DFT (PBEsol) run on Mo6PtAl (P-4m2), uniaxial [100] strain of +3% finished: N(E) within ~0.4 eV of E_F = 0.756 states/eV per atom, strain energy E_s = 16.20 meV per atom, tension-positive uniaxial stress = 11.32 GPa
rVV10 run on InBN2 (P-6m2) finished: E_f = 1.14 eV/atom
DFT-LDA run on Ga4Al4NP7 (Cm), +1.2% shear, axes [001] and [010] finished: strain energy E_s = 0.473 meV per atom, shear stress = 0.679 GPa
WC run on Ti2PtPdSi4 (Pm), (100) biaxial strain, ε = -1.2% finished: mean atomic volume = 15.2 Å³ per atom
PBE+D3(BJ) run on ZrPtSe4 (P-3m1), (0001) biaxial strain, ε = +1.6% finished: N(E) within ~0.2 eV of E_F = 0.177 states/eV per atom, strain energy E_s = 5.345 meV per atom, average in-plane stress (tensile positive) = 2.401 GPa
DFT (r2SCAN) run on PbSiGe2 (P-4m2) finished: lowest q = 0 optical phonon frequency ν_opt (minus sign if imaginary) = 51.88 cm^-1
rigid-ion Morse (force field) run on tetragonal zirconia, at 7.5 gigapascals (remark: doubtful: this method may have relaxed the cell to another structure than the given one; without LO-TO splitting) finished: highest phonon wavenumber at q = 0 (without LO–TO splitting) = 740 cm^-1; vs experiment: ZrO2 (tetragonal, P42/nmc) at ambient pressure: highest zone-centre phonon 648 cm⁻¹ (powder, Raman spectroscopy)
DFT (PBEsol) run on In3Al5N8 (P3m1), +2.25% shear, axes [1-100] and [0001] finished: effective mass of electrons = 0.19 m_0
PET-OMat-S (machine-learned potential) run on MnGa2SnO6 (P-6m2) finished: C11 = 102.8 GPa, C12 = 276.2 GPa, C13 = 84.59 GPa, C33 = 190.9 GPa, C44 = 49.07 GPa
DFT (r2SCAN) run on Rb2KCrF6 (Fm-3m) finished: maximum local spin moment = 2.870 μ_B
DFT-LDA run on MgCd4Zn3O8 (Pm), +2.4% uniaxial strain along [001] finished: hole effective mass m_h* harmonically averaged over directions = 0.249 m_0, strain energy E_s = 1.819 meV per atom, tension-positive uniaxial stress = 1.883 GPa
mBJ run on Sn3GeO8 (Pmmm) finished: calculated minimum direct band gap = 2.044 eV
DFT (PBEsol) run on HfTiS4 (P21/m) finished: mean atomic volume = 18.1 Å³ per atom
PET-MAD-S 1.6+D3(BJ) (machine-learned potential) run on Rb2BaZnF6 (P4/mmm) finished: G_Hill = 15.56 GPa, aggregate Young's modulus Y (VRH) = 41.62 GPa, C11 = 95.61 GPa, C12 = 17.57 GPa, C13 = 15.59 GPa, C33 = 94.66 GPa
DFT (PBEsol) run on SrMnCO2 (Pmmm), uniaxial [100] strain of +2% finished: N(E) within ~0.4 eV of E_F = 0.390 states/eV per atom, maximum local spin moment = 1.982 μ_B, strain energy E_s = 4.001 meV per atom, tension-positive uniaxial stress = 5.581 GPa
GFN1-xTB (tight binding) run on GeSi3 (P3m1), at 1 gigapascals finished: calculated minimum direct band gap = 0.741 eV
HSE06@PBE run on LiAgTaNbO6 (R3), uniaxial ε_[1-100] = +2%, ε_⊥ = 0 finished: calculated bandgap = 4.03 eV
DFT (PBE) run on TiFe3O6 (R3), (0001) biaxial strain, ε = +1% finished: N(E) within ~0.2 eV of E_F = 0.619 states/eV per atom, DOS spin polarization near E_F = -53.55 %, maximum local spin moment = 3.630 μ_B, strain energy E_s = 1.636 meV per atom, average in-plane stress (tensile positive) = 3.061 GPa
DFT (PBE) run on AgBiPI (Pm), at 1.5 gigapascals finished: mean atomic volume = 27.1 Å³ per atom
LAK run on AlGa3P4 (R3m) finished: hole effective mass m_h* harmonically averaged over directions = 0.287 m_0
DFT (PBE) run on Zr3VO8 (Pm-3m) finished: magnetic moment = 0.08 μ_B/atom
PET-OMat-S (machine-learned potential) run on Co2GaAl (P4/mmm), uniaxial [110] strain of +3% finished: strain energy E_s = 7.268 meV per atom, tension-positive uniaxial stress = 6.685 GPa
mBJ run on TiCoBi (F-43m), at the lattice parameters of ZrCoBi (remark: doubtful) finished: calculated minimum direct band gap = 1.047 eV
DFT (PBE) run on Mn3Ir2Al3 (P-6m2) finished: E_f = -0.38 eV/atom